DFT (PBEsol) run on tetragonal VTaN (space group P4/nmm) finished: B0 = 301 GPa
DFT (PBEsol) run on alpha-MgH2 (space group P42/mnm) finished: B0 = 52 GPa; vs experiment: bulk modulus 43 GPa (give or take 2, at room temperature)
DFT (LDA) run on rock salt cesium iodide finished: B0 = 13 GPa; vs experiment: CsI (Pm-3m): bulk modulus 12.6 GPa
PET-OMAD-S (machine-learned potential) run on zinc blende indium arsenide, at 3 GPa finished: B0 = 67 GPa; vs experiment: InAs (zincblende, F-43m) at ambient pressure: bulk modulus 60 GPa
DFT (PBEsol) run on hexagonal SiGe (space group P-6m2), +1.2% biaxial strain in the (0001) plane finished: B0 = 74 GPa
DFT (PBEsol) run on rhombohedral Sr2PI (space group R-3m) finished: B0 = 32 GPa
DFT (PBEsol) run on cubic RhPd3 (space group Pm-3m) finished: B0 = 226 GPa
PET-OMAD-S (machine-learned potential) run on Y4AsP3 (space group Pm-3m) finished: B0 = 75 GPa